Calculated properties

DFT (r2SCAN) gives the neutral Mo vacancy in MoTaSe4 (No. 187) (24-atom simulation cell, with respect to the elemental phases) (remark: doubtful: it includes the strain energy of another functional's geometry) a formation energy of 5.26 eV.
Stillinger-Weber (force field) gives Cd5SSe2Te2 (No. 160) an isotropic shear modulus μ (Hill approximation) of 26.03 GPa, a Young's modulus E in the Hill approximation of 66.30 GPa, a C11 of 83.48 GPa, a C12 of 31.04 GPa, a C13 of 29.46 GPa and a C33 of 92.31 GPa.
hybrid DFT (HSE06) gives a neutral S vacancy (site 2 of 3) in Sn2S3Se (Imm2) (24-atom cell) a computed maximum gap around the Fermi energy of 1.043 eV and a computed HOMO-LUMO gap of 1.043 eV.
LDA (VWN) predicts that Ni12CoFeMn2 (No. 139) has a density of states within about 0.4 eV of the Fermi energy of 1.135 states/eV per atom, a spin polarization near the Fermi level of -27.76 % and a largest single-site spin moment (m_max) of 3.022 μB.
DFT (LDA) predicts that a 2D sheet of MoPBr (remark: doubtful) has a VBM depth below vacuum of 3.71 eV.
DFT-PBEsol gives a neutral Hf-on-Ti antisite (site 1 of 2) in Hf2Ti3CN4 (R-3m) (40-atom cell) a density of states within about 0.4 eV of the Fermi energy of 0.341 states/eV per atom.
SevenNet-0 (machine-learned potential) predicts that In4Sc2O9 (No. 8) has an isotropic shear modulus μ (Hill approximation) of 41.32 GPa, a Young's modulus E in the Hill approximation of 113.9 GPa, a highest zone-center phonon frequency of the computed cell of 594.3 cm-1, a ΔE_mix vs. C2/m In2O3 and C2/m Sc2O3 of 19.67 meV atom⁻¹, a ν (Hill average) of 0.379 and a longitudinal wave speed cL in a polycrystal of 5.841 km/s.
rev-vdW-DF2 gives ordered As2Se0.5S0.5 (No. 156) a lattice constant a of 3.704 Å and a c of 21.63 Å.
As measured, H4CoO2Cl2 (C2/m) has an ordered moment of 3.3 μB (for Co). DFT-PBEsol gives H4CoO2Cl2 (C2/m) a largest single-site spin moment (m_max) of 2.518 μB.
DFT-PBEsol predicts that a neutral F interstitial in Hf2GeSiO8 (I-4) (24-atom cell, from the pure elements) has a formation energy of 1.82 eV.
WC predicts that Ag3KSe2 (No. 12) (remark: doubtful: it includes the strain energy of another functional's geometry) has a formation enthalpy of -0.38 eV/atom.
As measured, EuSe (Fm-3m) has a saturation moment per atom of 3.35 μB (powder, saturation magnetization extrapolated to 0 K). PW91 gives EuSe (No. 225) a net magnetization of 3.48 Bohr magnetons per atom.